DFT results

cristobalite-type aluminum orthophosphate in I-4, #82 | BLYP | bulk modulus K: 23 GPa; vs observed: AlPO4 (berlinite, P3121): bulk modulus = 36 GPa (single crystal, isothermal, pressure derivative assumed 4, static compression)
GaAlP2 in R3m, #160, using the GaAlAs2 cell parameters | SevenNet-0 (machine-learned potential) | bulk modulus K: 41 GPa
Zr2TiSiO8 in Cmmm, #65 | MACE-MPA-0 (machine-learned potential) | bulk modulus K: 208 GPa
gallium bismide in P6_3/mmc, #194 | MACE-MPA-0 (machine-learned potential) (remark: doubtful: it relaxed to a cell whose proportions differ from the given one's by over 8%) | bulk modulus K: 44 GPa
CdHgSTe in Pmm2, #25 | Stillinger-Weber (force field) | bulk modulus K: 50 GPa
rocksalt hafnium(IV) carbide | DFT-PBE | bulk modulus K: 241 GPa; vs observed: bulk modulus = 242 GPa (B1 NaCl, 298 K)
SiGe9 in Imm2, #44 | GFN1-xTB (tight binding) | bulk modulus K: 69 GPa
beta-copper(I) aluminate | rigid-ion Morse (force field) (remark: doubtful: it relaxed to a cell whose proportions differ from the given one's by over 8%) | bulk modulus K: 197 GPa; vs observed: CuAlO2 (R-3m): bulk modulus = 200 GPa (high-pressure X-ray diffraction)